| crystal | space group | system | theory | remark | result | measured |
|---|---|---|---|---|---|---|
| V7Mo2 | C2/m, no. 12 | (100) facet, film 4.5 angstroms in thickness | HISS | - | density of states within about 0.2 eV of the Fermi level 0.614 states/eV per atom | - |
| Sc4AgAl3 | Pmmm, no. 47 | neutral Vac_Sc (next to 2 Ag and 6 Al), calculated in a cell of 32 atoms | HSE12s | - | density of states within about 0.4 eV of the Fermi level 0.487 states/eV per atom | - |
| Ni15Sn4Sb | P4/mmm | Zn substituting for Ni (site 5 of 6), 6.67% Zn | MS0 | doubtful: the average over energy may be far from the value at the Fermi level itself, and can even change the other way | density of states within about 0.4 eV of the Fermi level 0.679 states/eV per atom | - |
| Nb2WMo | P4/mmm, no. 123 | neutral Mo_Nb, calculated in a cell of 32 atoms | DFT (PBEsol) | - | density of states within about 0.4 eV of the Fermi level 0.620 states/eV per atom | - |
| Ge4Si3 | Imm2 | As substituting for Si (site 2 of 6), 8.33% As | vdW-DF-cx | - | calculated gap between filled and empty levels 0.000 eV | - |
| Sr3Si5 | P31m | neutral Si vacancy (8-fold site), 48-atom cell, Si-rich | r2SCAN meta-GGA | - | defect formation energy 0.7 eV | - |
| Mn2FePdNi8 | Amm2 | neutral Ni vacancy (site 4 of 5), 24-atom cell | HSE12 | doubtful: the cells may be in different spin or electronic states, so their differences needn't come from the stated change | density of states within about 0.4 eV of the Fermi level 0.209 states/eV per atom; spin polarisation near the Fermi level -13.14 %; net spin moment of the cell 36.38 μB; largest spin moment on one atom 4.129 μB | - |
| InN | - | Hf_In, 1 out of 18 | r²SCAN+SOC | - | substitution energy -3.6 eV | - |
| WMo2Ge6 | Immm, no. 71 | (010) facet, film 12.3 angstroms in thickness | optB88-vdW | - | work function 4.5 eV | - |
| Mo2S3Se | Pmc2_1, no. 26 | neutral Se_S (site 2 of 3), calculated in a cell of 24 atoms | HSE06+D3(BJ) | - | calculated widest gap near the Fermi level 1.340 eV; calculated gap between filled and empty levels 1.340 eV | Mo2S3Se (alloy, P63/mmc): optical gap = 1.79 eV (1 layer, photoluminescence) |
| Al5B2N7 | R3m, no. 160 | C_N (site 5 of 7), with 3.57% carbon | r2SCAN meta-GGA | - | net spin moment of the cell 1 μB; largest spin moment on one atom 0.263 μB | - |
| SrGeN2 | P21/c | - | PET-MAD-S 1.6 (machine-learned potential) | - | volume 15 Å³ per atom | - |
| LaRuPd2Al4 | R-3m, no. 166 | neutral N_i, calculated in a cell of 32 atoms | HSE12s | - | density of states within about 0.4 eV of the Fermi level 0.294 states/eV per atom | - |
| RuO3 | P6_322, no. 182 | P_O, 1 out of 18 | PBEsol+DMFT | - | largest lasting moment of a d shell in the paramagnet 0.276 μB; largest instantaneous moment of a d shell 1.704 μB | - |
| L10 FePt | P4/mmm, no. 123 | - | DFT (PBEsol) | - | density of states within about 0.4 eV of the Fermi level 0.787 states/eV per atom; spin polarisation near the Fermi level -29.21 %; largest spin moment on one atom 2.830 μB; magnetocrystalline anisotropy (positive for an easy axis) 1.460 meV/atom; magnetocrystalline anisotropy per volume (positive for an easy axis) 17.47 MJ/m³; orbital moment of the most magnetic element 0.062 μB | ordered moment = 2.8 μB (for Fe, by neutron diffraction, on a bulk sample); FePt (face-centered tetragonal, P4/mmm): magnetic anisotropy constant = 7 MJ/m³ |
| Pd2AgSe4 | Fd-3m, no. 227 | neutral Ag_Se, calculated in a cell of 56 atoms | r2SCAN meta-GGA | - | density of states within about 0.4 eV of the Fermi level 0.480 states/eV per atom | - |